First-principles data

Q: What does rVV10 give for YTiNO2 [I2_12_12_1]?
A: The cell volume per atom is 11.9 Å³ per atom.

Task: estimate the PET-OMAD-S (machine-learned potential) result for TaMoSi [P-62m].
Answer: cell volume per atom 15.0 Å³ per atom

Task: estimate the HSE06+D3(BJ) result for Pt4S3Se5 [P3m1] ((0001)-plane biaxial strain: +2%).
Answer: cell volume per atom 18.4 Å³ per atom

Q: What does DFT-r2SCAN give for Ge4S7Te [R3m]?
A: The cell volume per atom is 20.9 Å³ per atom.

Q: What does PET-OMat-S (machine-learned potential) give for Ba2Ir2RhAuB4 [C222]?
A: The cell volume per atom is 18.2 Å³ per atom.

Task: estimate the HISS result for Mo2Rh [Fd-3m].
Answer: cell volume per atom 15.2 Å³ per atom

Q: What does revTPSS give for CdZn3O4 [P-4m2]?
A: The cell volume per atom is 13.0 Å³ per atom.

Q: What does PET-OMat-S (machine-learned potential) give for Sc6TeS12 [R-3]?
A: The cell volume per atom is 21.1 Å³ per atom.

Q: What does DFT-r2SCAN give for Cu7Si [Fm-3m] (uniaxially strained by -0.5% along [110])?
A: The cell volume per atom is 11.5 Å³ per atom.

Task: estimate the DFT-PBEsol result for Hg4CdS5 [I-4m2].
Answer: cell volume per atom 25.2 Å³ per atom

Task: estimate the MACE-MPA-0 (machine-learned potential) result for HfSi2GeSe8 [Cmm2].
Answer: cell volume per atom 23.6 Å³ per atom

Q: What does optPBE-vdW give for ZrSe5 [Cmcm] (uniaxially strained by -1.6% along [001])?
A: The cell volume per atom is 27.3 Å³ per atom.

Q: What does DFT-r2SCAN give for MgHgSe2 [P3m1]?
A: The cell volume per atom is 27.9 Å³ per atom.

Experiment gives MgLa2TiO6 (P21/c) a volume of 12.10 Å³/atom (diffraction).
Task: estimate the r2SCAN+D3(BJ) result for MgLa2TiO6 [R-3].
Answer: cell volume per atom 12.0 Å³ per atom

Q: What does B1WC give for Ba2SeH2 [I4/mmm]?
A: The cell volume per atom is 23.2 Å³ per atom.

In the lab, HgTe (F-43m) shows a volume of 33.85 Å³/atom (diffraction).
Q: What does HSE06+D3(BJ) give for HgTe [Pnma]?
A: The cell volume per atom is 31.1 Å³ per atom.

Task: estimate the DFT-HSE06 result for BaSrMg4Ag6 [P6/mmm].
Answer: cell volume per atom 24.0 Å³ per atom

Q: What does rigid-ion Morse (force field) give for Sr2SnO4 (strontium orthostannate) [Cmce] (pressurized to 5 GPa) (remark: doubtful)?
A: The cell volume per atom is 14.4 Å³ per atom.

Q: What does DFT-r2SCAN give for AuZn5 [P-62m]?
A: The cell volume per atom is 14.5 Å³ per atom.

When unstrained AgAlO2 (P63/mmc) is measured, the volume is 11.09 Å³/atom (diffraction).
Q: What does DFT-r2SCAN give for delafossite silver aluminate [R-3m] ((0001)-plane biaxial strain: -1%)?
A: The cell volume per atom is 10.8 Å³ per atom.

Q: What does MACE-MPA-0 (machine-learned potential) give for CoAuCu [P3m1] (+2% biaxial strain in the (11-20) plane)?
A: The cell volume per atom is 14.4 Å³ per atom.

Task: estimate the DFT (LDA) result for LaPtGaN [P4/nmm].
Answer: cell volume per atom 16.9 Å³ per atom

Task: estimate the DFT-r2SCAN result for SbTe5 [P2/m] ((001)-plane biaxial strain: +3%).
Answer: cell volume per atom 34.0 Å³ per atom

Q: What does r2SCAN+D4 give for AlSBr [Pmn2_1]?
A: The cell volume per atom is 25.8 Å³ per atom.